Compound  Space group  System  Functional  Average volume per atom [Å³/atom]  expt.
Ti3Rh2Pt  P4/mmm, No. 123  -  DFT-r2SCAN  14.9  -
RuGa2  I4/mmm, No. 139  -  DFT-r2SCAN  14.0  -
Cd2HgS2Te  P3m1, No. 156  -  DFT-HSE06  28.7  -
SrMg2Cu2  I4/mmm  -  DFT-HSE06  22.9  -
RuAgO3  Pmmm  -  BEEF-vdW  12.6  -
ordered Rb0.5Li0.5O  P6_3/mmc, No. 194  -  DFT-r2SCAN  14.1  -
ScZrSnC  P-6m2, No. 187  -  DFT-PBEsol  17.6  -
InBrI2  Cm  -  DFT (LDA)  38.2  -
cadmium oxide  Pm-3n, No. 223  -  PET-OMAD-S (machine-learned potential)  19.9  CdO (Fm-3m): volume = 12.95 Å³/atom (diffraction)
In3GaSe6  R3  -  r2SCAN+D3(BJ)-ATM  24.4  -
In2S2Se  Imm2, No. 44  -  DFT-PBEsol  26.6  -
Ti2Hf5C7  R3m, No. 160  -  DFT-r2SCAN  15.0  -
TiMo5  Cmmm, No. 65  -  DFT-r2SCAN  15.6  -
Lu2Si2O7  C2/m  +3% biaxial strain in the (100) plane  PBEsol+D3(BJ)  12.7  unstrained Lu2Si2O7 (C2/m): volume = 12.51 Å³/atom (293 K, diffraction)
Zr2NbC3  I4/mmm, No. 139  -  DFT-PBEsol  12.1  -
LaHfGe  Fmmm, No. 69  -  DFT-HSE06  25.4  -
MgZnSeS  Cc  -  DFT-r2SCAN  22.7  -
Ti2W3  R-3m, No. 166  (0001) biaxial strain, ε = +3%  MACE-MPA-0 (machine-learned potential)  16.7  -
WTi2C3  Amm2  -  DFT-r2SCAN  10.7  -
Sr2MnSnO6  I4/m, No. 87  (001) biaxial strain, ε = -1.2%  DFT-r2SCAN  11.9  -
Ga2AlP2As  I-4m2, No. 119  (001) biaxial strain, ε = -2.25%  PET-OMAD-S (machine-learned potential)  20.6  -
TiPdAuIn  F-43m, No. 216  -  DFT-r2SCAN  17.2  -
CuSbTe  Pmn21  -  DFT-HSE06  24.3  -
BaSr2Ca3  P4/mmm  -  PET-MAD-S 1.6 (machine-learned potential)  50.5  -